Computed values

According to GW (G₀W₀@r2SCAN), germanium (Ge) [Cmcm] has a calculated bandgap of 0.74 eV.

At the HSE06 level, zincite (zinc(II) oxide) (+1.5% shear strain between [1-100] and [11-20]) shows a calculated bandgap of 2.49 eV. In experiments on unstrained ZnO (wurtzite, P63mc), the band gap is 3.37 eV (bulk).

At the revM11 level, P2Se [P2_1/m] (-0.75% biaxial strain in the (001) plane) shows a calculated bandgap of 4.35 eV.

According to HSE06, KSrSb [P4/nmm] (on the lattice of KCaSb) has a calculated bandgap of 1.92 eV.

According to HSE06, HfNi2Si2 [I4/mmm] (at 10 GPa) has a calculated bandgap of 0.00 eV.

At the PBEsol level, LiCo2Si [Fm-3m] shows a calculated bandgap of 0.00 eV.

At the HSE06 level, rutile germanium oxide [P4_2/mnm] shows a calculated bandgap of 3.78 eV. In experiments on it, the band gap is 4.68 eV (rutile, 10 K, optical absorption).

At the HSE12s level, ordered Sn0.3Si0.7 [I-4m2] (-1.5% biaxial strain in the (001) plane) shows a calculated bandgap of 0.00 eV.

At the AM05+U level, 15R-zinc(II) sulfide [R3m] shows a calculated bandgap of 2.69 eV. Measurements on ZnS (zincblende, F-43m) find a band gap of 3.7 eV (300 K).

At the vdW-DF-C09 level, RbY2TlS4 [P-6m2] shows a calculated bandgap of 1.94 eV.

At the PBEsol level, BaSO3 [P21/m] (on the lattice of BaSeO3) shows a calculated bandgap of 4.32 eV.

At the HSE06 level, BeHg4Se5 [I-4] shows a calculated bandgap of 0.59 eV.